Computed values

hexagonal BaRh<sub>3</sub>Sn<sub>2</sub> in P6/mmm, No. 191
functional: AM05
formation energy: -0.54 eV per atom

orthorhombic CuNbNi in Pma2, No. 28
functional: PBEsol+DMFT
largest lasting moment of a d shell in the paramagnet: 0.369 μB
largest instantaneous moment of a d shell: 1.813 μB
mass enhancement of the quasiparticles: 1.304

hexagonal As<sub>2</sub>Ca<sub>3</sub> in P6<sub>3</sub>/mmc, No. 194
functional: LDA
calculated band gap: 1.16 eV

Ir3Ge7-type Mo<sub>3</sub>Sb<sub>7</sub>, +1% uniaxial strain parallel to [001]
functional: LDA
density of states within about 0.4 eV of the Fermi level: 0.831 states/eV per atom

orthorhombic Mo<sub>3</sub>Se<sub>6</sub>Te<sub>2</sub>Ti in Imm2, No. 44, +0.75% equibiaxial strain in (010)
functional: rev-vdW-DF2
calculated band gap: 0.00 eV

tetragonal Bi<sub>2</sub>OSSr<sub>5</sub> in P4/mmm, No. 123
functional: r2SCAN
elastic constant C13: 21.94 GPa
elastic constant C33: 85.54 GPa
elastic constant C44: 25.39 GPa
Poisson's ratio (Hill average): 0.222
longitudinal speed of sound in a polycrystal: 3.917 km/s
transverse speed of sound in a polycrystal: 2.341 km/s

orthorhombic FeS<sub>2</sub>, -1.2% uniaxial strain parallel to [010]
functional: PBEsol
calculated smallest direct gap: 1.304 eV

trigonal CNbTi in P-3m1, No. 164, ordering with P-3m1 symmetry, 12% of pairs unlike
functional: PBEsol
volume: 13.4 Å³ per atom

Co4Pd3Fe2 in C2/m
functional: PET-OMat-S (machine-learned potential)
volume: 12.7 Å³ per atom

orthorhombic AlGa<sub>6</sub>PSb<sub>6</sub> in Imm2, No. 44, -2% equibiaxial strain in (001)
functional: B3LYP+SOC
calculated band gap: 1.04 eV

trigonal Br<sub>6</sub>CaRbSb in P-31m, No. 162
functional: PBEsol0
remark: doubtful: it includes the strain energy of another functional's geometry
energy relative to the P312 order: 68.05 meV/atom

tetragonal FeNi<sub>3</sub>Pt<sub>4</sub> in I4/mmm, No. 139
functional: EAM (force field)
elastic constant C44: 88.03 GPa
Poisson's ratio (Hill average): 0.381
longitudinal speed of sound in a polycrystal: 4.152 km/s
transverse speed of sound in a polycrystal: 1.822 km/s
elastic Debye temperature: 262.8 K

triclinic ordered Hf<sub>0.125</sub>Ti<sub>0.875</sub>O<sub>2</sub> in P1, No. 1, -2% uniaxial strain parallel to [001]
functional: PBEsol
mean electron effective mass: 1.31 electron masses

MgAu2CoC in P4/mmm
functional: MS-B86bl
density of states within about 0.2 eV of the Fermi level: 0.431 states/eV per atom
spin polarisation near the Fermi level: -57.59 %
largest spin moment on one atom: 1.521 μB

monoclinic Cd<sub>2</sub>O<sub>5</sub>U in C2/c, No. 15, +1% equibiaxial strain in (001)
functional: PET-MAD-S 1.6 (machine-learned potential)
volume: 14.7 Å³ per atom

BeCd2SSe2 in Cm
functional: PBEsol
lowest optical phonon at the zone centre (negative if imaginary): 48.90 cm⁻¹

orthorhombic ordered Ga<sub>0.125</sub>Al<sub>0.875</sub>As in Pmm2, No. 25
functional: PBEsol
formation energy: -0.42 eV per atom

trigonal Cl<sub>6</sub>Li<sub>2</sub>Te in P-31m, No. 162
functional: LDA
calculated band gap: 2.73 eV

trigonal CoPd<sub>2</sub>PtSi<sub>5</sub> in P3m1, No. 156, +3% uniaxial strain parallel to [0001]
functional: rev-vdW-DF2
density of states within about 0.2 eV of the Fermi level: 0.364 states/eV per atom

monoclinic Ta<sub>2</sub>TiW<sub>5</sub> in Pm, No. 6
functional: MACE-MPA-0 (machine-learned potential)
formation energy: -0.07 eV per atom

trigonal Nb<sub>4</sub>W<sub>5</sub> in P-3m1, No. 164
functional: HSE06
remark: without LO-TO splitting
highest zone-center phonon frequency: 249 cm⁻¹

rhombohedral In<sub>3</sub>La<sub>3</sub>Te<sub>8</sub>Zr in R-3m, No. 166
functional: PET-OMAD-S (machine-learned potential)
elastic constant C44: 23.45 GPa
Poisson's ratio (Hill average): 0.268
longitudinal speed of sound in a polycrystal: 2.651 km/s
transverse speed of sound in a polycrystal: 1.492 km/s
elastic Debye temperature: 150.6 K

orthorhombic Se in Cmme, No. 67, external pressure of 3 GPa
functional: rVV10
volume: 26.4 Å³ per atom
measured: Se (P21/c) at ambient pressure: volume 30.13 Å³/atom (diffraction)

trigonal Co<sub>2</sub>RuSi<sub>5</sub>Ti in P3m1, No. 156
functional: PET-OMat-S (machine-learned potential)
volume: 14.2 Å³ per atom

tetragonal CaCo<sub>2</sub>Ge<sub>2</sub> in I4/mmm, No. 139
functional: r2SCAN
formation energy: -0.41 eV per atom

gamma-HZr, +0.8% equibiaxial strain in (001)
functional: PBEsol
remark: doubtful
density of states within about 0.2 eV of the Fermi level: 0.540 states/eV per atom
mean Fermi velocity: 3.197 10⁵ m/s

tetragonal Pd<sub>11</sub>Zr<sub>9</sub> in I4/m, No. 87
functional: EAM (force field)
volume: 19.1 Å³ per atom

MgZr2Pt4Zn in R3m, R3m order with 50% unlike pairs
functional: r2SCAN+SOC
calculated band gap: 0.00 eV

trigonal Br<sub>6</sub>RuTi in P-31m, No. 162, +1% equibiaxial strain in (0001)
functional: rev-vdW-DF2
energy relative to the unstrained cell: 0.194 meV/atom
mean in-plane stress, positive in tension: 0.285 GPa

orthorhombic C<sub>5</sub>H<sub>3</sub>I<sub>2</sub>N in Fmm2, No. 42, uniaxially strained by +1.5% along [100], zero transverse strain
functional: HSE06+D3
mean distance to the nearest neighbour: 1.332 Å
shortest distance from C to its first shell of neighbours: 1.080 Å
longest distance from C to its first shell of neighbours: 1.386 Å

tetragonal AgCo<sub>2</sub>Nb in P4/mmm, No. 123, ordering with P4/mmm symmetry, 67% of pairs unlike
functional: PBEsol
volume: 13.1 Å³ per atom

monoclinic LuMg<sub>3</sub>N<sub>3</sub>O<sub>3</sub>Sc<sub>2</sub> in C2/m, No. 12
functional: r2SCAN
hole mass (harmonic mean over directions): 0.319 m_e
shear modulus (Hill average): 141.3 GPa
Young's modulus (Hill average): 336.5 GPa
Poisson's ratio (Hill average): 0.191
longitudinal speed of sound in a polycrystal: 8.289 km/s